DFT results

* TiCuAgF8 [P3m1]: PBEsol+DMFT calculated bandgap 0.00 eV
* Cr2TaZrC4 [P2/m]: r2SCAN meta-GGA (remark: not the ground state) net spin moment 0.55 μB per atom
* MgTaNi2 [P4/mmm]: SevenNet-l3i5 (machine-learned potential) K_0 102 GPa
* Ta2Co3NiSi4 [P-4m2]: DFT (PBEsol) formation energy from the elements -0.57 eV/atom
* CdSnN2 [I41/amd]: DFT (PBEsol) density of states within about 0.2 eV of the Fermi energy 0.070 states/eV per atom, arithmetic mean of the Voigt and Reuss shear moduli 73.30 GPa, modulus of elasticity (Hill average) 189.4 GPa, single-crystal elastic constant C11 249.1 GPa, single-crystal elastic constant C12 142.9 GPa, single-crystal elastic constant C13 108.8 GPa
* Na6CdSn2 [C2/m], under 2 GPa: DFT (PBEsol) density of states within about 0.2 eV of the Fermi energy 0.152 states/eV per atom
* Tl4HClBr2 [P2/m]: vdW-DF-C09 formation energy from the elements -0.70 eV/atom
* Mg3PdAu5Zn3 [Imm2], +1.5% uniaxial strain along [100], other dimensions held: DFT (PBEsol) density of states within about 0.4 eV of the Fermi energy 0.263 states/eV per atom, E(ε) − E(0) 2.076 meV per atom, stress along the uniaxial loading direction (positive for tension) 2.590 GPa
* AsSb [C2/m]: rev-vdW-DF2 volume per atom 26.4 A^3/atom; vs experiment: AsSb (R-3m): volume 25.35 Å³/atom (diffraction)
* HfSiO4 [I41/amd], +0.5% biaxial strain in the (001) plane: MACE-MPA-0 (machine-learned potential) E(ε) − E(0) 0.648 meV per atom, half-trace of the in-plane stress tensor (compression negative) 1.854 GPa
* Cd5Hg2Te7 [R3m]: Stillinger-Weber (force field) single-crystal elastic constant C44 16.50 GPa, Poisson's ratio from the Hill-averaged bulk and shear moduli 0.312, longitudinal sound velocity v_l (polycrystalline) 3.208 km s⁻¹, v_t (polycrystal) 1.676 km s⁻¹, Debye temperature from elastic constants 172.5 K
* Ti2Pd2GaSb [Ama2]: mBJ calculated bandgap 0.58 eV
* SrV2O6 [P-31m]: B3LYP calculated bandgap 3.30 eV
* Na3Ag3As2 [R-3m]: MACE-MPA-0 (machine-learned potential) formation energy from the elements -0.29 eV/atom
* Cu3NbSe4 [I-42m]: r2SCAN meta-GGA hole effective mass m_h* harmonically averaged over directions 0.593 m_0
* Cs2PtBi2 [Cmcm], on the lattice of Cs2PtSb2: r2SCAN meta-GGA Debye temperature from elastic constants 96.53 K
* Ag2FeCuP2O8 [P-4]: r²SCAN+rVV10 net spin moment 0.36 μB per atom
* SrPtS2O [Cmcm]: rMS-RPBEl calculated bandgap 0.40 eV
* Na2Nb2Se3Te [P3m1]: DFT (PBEsol) formation energy from the elements -0.94 eV/atom
* WCo3Si5 [I-4m2]: r2SCAN meta-GGA lattice constant a 3.805 angstrom, c lattice constant 16.33 angstrom, density 7.036 g cm⁻³, mean nearest-neighbour distance 2.326 angstrom, minimum first-shell distance around W 2.342 angstrom, longest W bond length in the first coordination shell 2.342 angstrom
* W2MnPd9 [P4/mmm]: HSE06 hybrid DFT net spin moment 0.61 μB per atom
* PdIn8 [I4/mmm]: SevenNet-l3i5 (machine-learned potential) (remark: doubtful: it relaxed to a cell whose proportions differ from the given one's by over 8%) formation energy from the elements -0.08 eV/atom
* L12 AgCu3: r2SCAN meta-GGA softest optical mode frequency at q = 0 (negative if unstable) 126.5 1/cm
* BaCdMnO4 [Fmm2]: HSE06 hybrid DFT maximum site-projected spin moment 2.921 Bohr magnetons
* Au2CuP [P4/mmm]: PET-MAD-S 1.6 (machine-learned potential) arithmetic mean of the Voigt and Reuss shear moduli 24.22 GPa, modulus of elasticity (Hill average) 68.65 GPa, single-crystal elastic constant C11 145.2 GPa, single-crystal elastic constant C12 127.2 GPa, single-crystal elastic constant C13 121.0 GPa, single-crystal elastic constant C33 242.9 GPa
* Cu2BiAlSe4 [I-42m]: r2SCAN meta-GGA calculated bandgap 0.43 eV
* Cd4SSe2Te [P4/mmm]: SG4 K_0 69 GPa
* NaCaTlSn [F-43m]: PET-OMat-S (machine-learned potential) arithmetic mean of the Voigt and Reuss shear moduli 17.02 GPa, modulus of elasticity (Hill average) 42.43 GPa, single-crystal elastic constant C11 47.11 GPa, single-crystal elastic constant C12 18.24 GPa, single-crystal elastic constant C44 19.01 GPa, Poisson's ratio from the Hill-averaged bulk and shear moduli 0.246
* Sc2AuTl [P4/mmm]: r2SCAN meta-GGA density 9.606 g cm⁻³, mean nearest-neighbour distance 2.979 angstrom, lattice constant a 3.443 angstrom, c lattice constant 7.165 angstrom, mean Tl-site bond distance (CN = 14) 3.276 angstrom
* Sr3Ag2Zn2Sb4 [P-3m1]: v2-sregTM density of states within about 0.4 eV of the Fermi energy 0.100 states/eV per atom
* Ti2Nb3Ru5 [P4/mmm], under 10 GPa: AM05 density of states within about 0.2 eV of the Fermi energy 0.898 states/eV per atom
* TaNbZr2Se6Te2 [P3m1]: r²SCAN+rVV10 volume per atom 25.0 A^3/atom